Compound  Symmetry  Case  Method  Remark  Result  experimental value
TbRu2B2  I4/mmm, no. 139  uniaxial strain ∥ [110]: -1.5%  PBEsol+SOC  -  N(E) within ~0.2 eV of EF 1.697 states/eV per atom; largest single-site spin moment (m_max) 5.761 μB; magnitude of the largest atomic orbital magnetic moment 1.479 μB  -
Pt7Cu  Fm-3m, no. 225  -  EAM (force field)  -  average volume per atom 14 Å3/atom  volume = 14.77 Å³/atom (diffraction)
Ni2As2O7  C2/m, no. 12  under 15 GPa pressure  PBEsol0  without LO-TO splitting  highest optical phonon frequency at Γ 1152 cm^-1  -
SrCaNb2N2O4  I4mm  -  AM05  -  calculated band gap 1.3 eV  -